r²SCAN run on MoWSiGe3 (Cm), uniaxial [100] strain of -1% finished: cell parameter a = 8.650 angstrom, unit cell dimension b = 3.298 angstrom, c = 6.593 angstrom, mass density = 10.01 g/cm^3, average nearest-neighbor distance ⟨dNN⟩ = 2.621 angstrom, shortest Ge–neighbor distance in the first coordination shell = 2.592 angstrom
r²SCAN run on KClF2 (R-3m) finished: cell parameter a = 4.339 angstrom, c = 16.82 angstrom, mass density = 2.044 g/cm^3, average nearest-neighbor distance ⟨dNN⟩ = 2.073 angstrom
r²SCAN run on SnCoMg2 (P6_3/mmc), uniaxial [11-20] strain of -2% finished: cell parameter a = 4.403 angstrom, c = 8.686 angstrom, mass density = 5.234 g/cm^3, average nearest-neighbor distance ⟨dNN⟩ = 2.677 angstrom, shortest Co–neighbor distance in the first coordination shell = 2.514 angstrom, longest Co bond length in the first coordination shell = 3.004 angstrom
r²SCAN run on ordered In0.5Al0.5N (P3m1), under an applied pressure of 4 GPa finished: cell parameter a = 3.282 angstrom, c = 5.423 angstrom, mass density = 5.576 g/cm^3, average nearest-neighbor distance ⟨dNN⟩ = 1.937 angstrom, shortest Al–neighbor distance in the first coordination shell = 1.847 angstrom, longest Al bond length in the first coordination shell = 1.970 angstrom
r²SCAN run on ordered Sr0.5Ca0.5O (I4_1/amd), uniaxial [110] strain of +3% finished: cell parameter a = 5.057 angstrom, c = 9.866 angstrom, mass density = 4.207 g/cm^3, average nearest-neighbor distance ⟨dNN⟩ = 2.410 angstrom, shortest Sr–neighbor distance in the first coordination shell = 2.531 angstrom, longest Sr bond length in the first coordination shell = 2.564 angstrom
r²SCAN run on stannite-type CdCu2SiTe4 finished: cell parameter a = 6.148 angstrom, c = 11.86 angstrom, mass density = 5.764 g/cm^3, average nearest-neighbor distance ⟨dNN⟩ = 2.596 angstrom [experiment: a = 6.12, c = 11.79 Å (tetragonal), density = 5.86 g/cm³ (stannite, 300 K, X-ray)]
r²SCAN run on GaLi2 (Cmcm), uniaxial [010] strain of -1% finished: cell parameter a = 4.525 angstrom, unit cell dimension b = 9.288 angstrom, c = 4.327 angstrom, mass density = 3.053 g/cm^3, average nearest-neighbor distance ⟨dNN⟩ = 2.630 angstrom, shortest Ga–neighbor distance in the first coordination shell = 2.587 angstrom [experiment: GaLi2 (Cmcm): a = 4.562, b = 9.542, c = 4.364 Å (diffraction, on the paper's own axes)]
r²SCAN run on Al3In3NP5 (P3m1), uniaxial [1-100] strain of +1.5% finished: cell parameter a = 3.955 angstrom, c = 19.21 angstrom, mass density = 3.831 g/cm^3, average nearest-neighbor distance ⟨dNN⟩ = 2.341 angstrom, shortest N–neighbor distance in the first coordination shell = 2.169 angstrom, longest N bond length in the first coordination shell = 2.363 angstrom
r²SCAN run on ordered Mg0.875Zn0.125O (Cmmm) finished: cell parameter a = 5.949 angstrom, unit cell dimension b = 11.90 angstrom, c = 4.205 angstrom, mass density = 4.056 g/cm^3, average nearest-neighbor distance ⟨dNN⟩ = 2.094 angstrom
r²SCAN run on monoclinic zirconia, uniaxial [010] strain of -1.2% finished: cell parameter a = 5.181 angstrom, unit cell dimension b = 5.163 angstrom, c = 5.368 angstrom, mass density = 5.781 g/cm^3, average nearest-neighbor distance ⟨dNN⟩ = 2.079 angstrom, shortest Zr–neighbor distance in the first coordination shell = 2.043 angstrom [experiment: ZrO2 (P21/c): a = 5.147, b = 5.205, c = 5.319 Å (powder XRD, on the paper's own axes); unstrained ZrO2 (baddeleyite, P21/c): density = 5.82 g/cm³ (mineral)]
r²SCAN run on Zn3Pd2Sc3 (P-62m) (remark: doubtful: the k-mesh, or the interpolation on it, may be too coarse) finished: cell parameter a = 6.947 angstrom, c = 3.441 angstrom
GGA-PBEsol run on zinc silicon nitride (ZnSiN2) (R-3m), under an applied pressure of 8 GPa finished: cell parameter a = 2.794 angstrom, c = 14.74 angstrom, mass density = 6.072 g/cm^3, average nearest-neighbor distance ⟨dNN⟩ = 1.968 angstrom, shortest N–neighbor distance in the first coordination shell = 1.901 angstrom, longest N bond length in the first coordination shell = 1.901 angstrom
GGA-PBEsol run on NiO (R-3m), -2.25% uniaxial strain along [11-20] finished: cell parameter a = 2.921 angstrom, c = 7.163 angstrom, mass density = 7.137 g/cm^3, average nearest-neighbor distance ⟨dNN⟩ = 2.051 angstrom, shortest Ni–neighbor distance in the first coordination shell = 2.051 angstrom, longest Ni bond length in the first coordination shell = 2.066 angstrom [experiment: unstrained NiO (NaCl type, rhombohedrally distorted, R-3m): a = 4.18 Å; unstrained NiO (trigonal, R-3m): density = 6.79 g/cm³ (296 K, X-ray density)]
r²SCAN run on Cu5Ag (P4/mmm), uniaxial [110] strain of +1.5% finished: cell parameter a = 2.694 angstrom, c = 10.31 angstrom, mass density = 9.440 g/cm^3, average nearest-neighbor distance ⟨dNN⟩ = 2.516 angstrom, shortest Cu–neighbor distance in the first coordination shell = 2.479 angstrom, longest Cu bond length in the first coordination shell = 2.737 angstrom
r²SCAN run on barium metaplumbate (BaPbO3) (R-3) finished: cell parameter a = 5.929 angstrom, c = 17.23 angstrom, mass density = 7.456 g/cm^3, average nearest-neighbor distance ⟨dNN⟩ = 2.262 angstrom [experiment: BaPbO3 (perovskite type): density = 8.352 g/cm³ (X-ray cell volume)]
r²SCAN run on PtRhRu2 (P2/m) finished: cell parameter a = 4.676 angstrom, unit cell dimension b = 2.700 angstrom, c = 4.697 angstrom, mass density = 14.85 g/cm^3, average nearest-neighbor distance ⟨dNN⟩ = 2.700 angstrom, β (conventional cell) = 109.4 degrees
r²SCAN run on ZnGaScO4 (R3m), (0001) in-plane biaxial strain of +1.5% finished: cell parameter a = 3.320 angstrom, c = 25.16 angstrom, mass density = 5.061 g/cm^3, average nearest-neighbor distance ⟨dNN⟩ = 1.969 angstrom, shortest Zn–neighbor distance in the first coordination shell = 1.956 angstrom, longest Zn bond length in the first coordination shell = 2.002 angstrom
GGA-PBEsol run on AlInSc2N4 (R-3m), uniaxial [0001] strain of +1% finished: cell parameter a = 3.136 angstrom, c = 30.64 angstrom, mass density = 5.493 g/cm^3, average nearest-neighbor distance ⟨dNN⟩ = 2.191 angstrom, shortest Al–neighbor distance in the first coordination shell = 2.137 angstrom, longest Al bond length in the first coordination shell = 2.137 angstrom
r²SCAN run on Rh2LaSi2N (I4/mmm) finished: cell parameter a = 4.027 angstrom, c = 11.73 angstrom, mass density = 7.244 g/cm^3, average nearest-neighbor distance ⟨dNN⟩ = 2.121 angstrom
r2SCAN+D3(BJ) run on 2H-tin disulfide (P-3m1), uniaxial [11-20] strain of +1.6% finished: cell parameter a = 3.662 angstrom, c = 5.916 angstrom, mass density = 4.375 g/cm^3, average nearest-neighbor distance ⟨dNN⟩ = 2.559 angstrom, shortest Sn–neighbor distance in the first coordination shell = 2.559 angstrom, longest Sn bond length in the first coordination shell = 2.583 angstrom [experiment: unstrained SnS2 (CdI2 type, P-3m1): a = 3.649, c = 5.902 Å (single crystal, X-ray diffraction); unstrained SnS2 (hexagonal, P-3m1): density = 4.5 g/cm³]
r²SCAN run on ordered Mg0.25Zn0.75O (P-4m2) finished: cell parameter a = 3.232 angstrom, c = 9.066 angstrom, mass density = 4.988 g/cm^3, average nearest-neighbor distance ⟨dNN⟩ = 1.971 angstrom, shortest O–neighbor distance in the first coordination shell = 1.961 angstrom, longest O bond length in the first coordination shell = 1.981 angstrom
r²SCAN run on Al2GaN3 (Immm), uniaxial [010] strain of -0.8% finished: cell parameter a = 2.907 angstrom, unit cell dimension b = 4.069 angstrom, c = 8.727 angstrom, mass density = 5.331 g/cm^3, average nearest-neighbor distance ⟨dNN⟩ = 2.022 angstrom, shortest Al–neighbor distance in the first coordination shell = 2.016 angstrom
HSE run on Tl2LaAcSe4 (P2/m) finished: cell parameter a = 7.774 angstrom, unit cell dimension b = 4.487 angstrom, c = 8.123 angstrom, mass density = 6.743 g/cm^3, average nearest-neighbor distance ⟨dNN⟩ = 3.135 angstrom, β (conventional cell) = 108.6 degrees
HSE06+D3 run on beryllium sulfide (BeS) (R-3m) finished: cell parameter a = 5.962 angstrom, unit cell dimension b = 3.443 angstrom, c = 6.406 angstrom, mass density = 2.182 g/cm^3, average nearest-neighbor distance ⟨dNN⟩ = 2.076 angstrom, avg. distance from S to its 4 NNs = 2.102 angstrom [experiment: BeS (cubic, F-43m): density = 2.36 g/cm³ (298 K)]
r²SCAN run on ZnCdMg2O4 (P-4m2) finished: cell parameter a = 3.307 angstrom, c = 9.372 angstrom, mass density = 4.705 g/cm^3, average nearest-neighbor distance ⟨dNN⟩ = 2.002 angstrom
r²SCAN run on Ga2S2Se (Imm2) finished: cell parameter a = 3.701 angstrom, unit cell dimension b = 11.45 angstrom, c = 5.400 angstrom, mass density = 4.102 g/cm^3, average nearest-neighbor distance ⟨dNN⟩ = 2.327 angstrom
r²SCAN run on ordered VW0.5Mo0.5 (Fm-3m), under an applied pressure of 6 GPa finished: cell parameter a = 6.075 angstrom, mass density = 11.31 g/cm^3, average nearest-neighbor distance ⟨dNN⟩ = 2.631 angstrom, shortest W–neighbor distance in the first coordination shell = 2.631 angstrom, longest W bond length in the first coordination shell = 2.631 angstrom, volumetric change = -2.283 %
GGA-PBEsol run on Si3C (C2/m), (001) in-plane biaxial strain of +0.75% finished: cell parameter a = 12.83 angstrom, unit cell dimension b = 3.356 angstrom, c = 6.055 angstrom, mass density = 2.722 g/cm^3, average nearest-neighbor distance ⟨dNN⟩ = 1.967 angstrom, shortest Si–neighbor distance in the first coordination shell = 1.989 angstrom
r²SCAN run on TiZrGe (P4/nmm) finished: cell parameter a = 3.831 angstrom, c = 7.413 angstrom, mass density = 6.463 g/cm^3, average nearest-neighbor distance ⟨dNN⟩ = 2.742 angstrom, avg. distance from Ti to its 8 NNs = 2.712 angstrom
GGA-PBEsol run on iron carbodiimide (FeCN2) (P-6m2) finished: cell parameter a = 3.043 angstrom, c = 9.638 angstrom, mass density = 4.118 g/cm^3, average nearest-neighbor distance ⟨dNN⟩ = 1.453 angstrom
r2SCAN+D3(BJ) run on PtNO2F6 (Cmmm), under an applied pressure of 1.5 GPa (remark: doubtful: two programs disagree under rVV10) finished: cell parameter a = 6.429 angstrom, volumetric change = -5.514 %
r²SCAN run on CsYSe2 (P-3m1) finished: cell parameter a = 4.223 angstrom, c = 8.532 angstrom, mass density = 4.785 g/cm^3, average nearest-neighbor distance ⟨dNN⟩ = 3.084 angstrom